Calculated properties

## InSc3O6 in R-3
PET-MAD-S 1.6 (machine-learned potential) results
lowest optical phonon at the zone centre (negative if imaginary): 137.6 cm⁻¹
mean lattice thermal conductivity at 300 K: 9.490 W/(m K)
lattice thermal conductivity across the c axis at 300 K: 10.86 W/(m K)
lattice thermal conductivity along the c axis at 300 K: 6.755 W/(m K)
mean lattice thermal conductivity at 300 K with a single isotope of each element: 9.496 W/(m K)

## Ti2Nb2VN5 in P3m1
WC results
remark: doubtful: it includes the strain energy of another functional's geometry
formation energy: -1.43 eV/atom

## MgZnPtO4 in Imma
r²SCAN+D3(BJ)-ATM results
hole mass (harmonic mean over directions): 1.713 m_e

## TaS in P-6m2
HSE12 results
calculated band gap: 0.00 eV

## AgCNS in R3m
HSE06 results
calculated band gap: 3.41 eV
lab value: AgCNS (C2/c): band gap 3.4 eV (powder, nanostructure, diffuse reflectance)

## wurtzite CdSe in P6_3mc, (10-10) plane strained biaxially by +2%
Stillinger-Weber (force field) results
volume: 28.4 Å³/atom
lab value: unstrained CdSe (P63mc): volume 28.05 Å³/atom (diffraction)

## MoSTe in R3m, (0001) plane strained biaxially by -1%
PBEsol on HSE06 bands + SOC results
remark: doubtful
electron mobility at 300 K (mean over directions): 119.7 cm²/(V s)
electron mobility at 300 K (in the strained plane, on average): 117.9 cm²/(V s)
electron mobility at 300 K (normal to the strained plane): 123.4 cm²/(V s)
hole mobility at 300 K (normal to the strained plane): 54.21 cm²/(V s)

## RhNiCu2 in Pmm2
GGA-PBEsol results
volume: 11.8 Å³/atom

## MgYAu2 in Fm-3m
PET-OMAD-S (machine-learned potential) results
volume: 19.9 Å³/atom

## TaRu2Si in P4/mmm
LDA results
density of states within about 0.2 eV of the Fermi level: 0.631 states/eV per atom
mean Fermi velocity: 4.649 10⁵ m/s

## beta-MoGe2, uniaxial strain ∥ [001]: +1.6%
r²SCAN+D3(BJ) results
volume: 14.9 Å³/atom
lab value: unstrained MoGe2 (Pnma): volume 15.65 Å³/atom (diffraction)

## SrBa2Br5Cl in Cm
PET-OMAD-S (machine-learned potential) results
lowest optical phonon at the zone centre (negative if imaginary): 46.32 cm⁻¹

## cubic perovskite SrSiO3, 5 GPa
HSE06 results
calculated band gap: 5.09 eV

## MoNi2 in P6/mmm
GGA-PBEsol results
bulk modulus: 261 GPa

## ordered Cd0.25Hg0.5Zn0.25Te in Pm
r²SCAN results
formation energy: -0.36 eV/atom

## In3GaAlAs2Sb3 in Cm
MACE-MPA-0+D3(BJ) (machine-learned potential) results
volume: 29.6 Å³/atom

## Pb4ZnS5 in R-3m
GGA-PBEsol results
elastic constant C11: 70.06 GPa
elastic constant C12: 70.46 GPa
elastic constant C13: 52.05 GPa
elastic constant C33: 96.90 GPa
elastic constant C44: 31.98 GPa

## Ca6Te2Se3 in C2/m
LDA results
calculated smallest direct gap: 0.360 eV

## Y3Tl3S3TeSe2 in Cm
r²SCAN results
static dielectric constant: 22.9

## ordered In0.6Al0.4P0.4Sb0.6 in R3m, +3% equibiaxial strain in (0001), other strain components zero
r²SCAN results
remark: without LO-TO splitting
highest zone-center phonon: 405 cm-1

## Bi4Sb2Se3 in P-3m1
DSH results
calculated band gap: 0.57 eV

## IrCu2 in C2/m
PET-OMat-S (machine-learned potential) results
lowest optical phonon at the zone centre (negative if imaginary): 98.05 cm⁻¹

## BaPb2F6 in Immm, 7.5 GPa
GGA-PBEsol results
lowest optical phonon at the zone centre (negative if imaginary): 62.75 cm⁻¹
mean electronic relative permittivity: 3.146
long-wavelength refractive index (mean over directions): 1.774

## Sr2GeO4 in Ama2, (010) plane strained biaxially by -1%
r²SCAN0 results
calculated band gap: 6.02 eV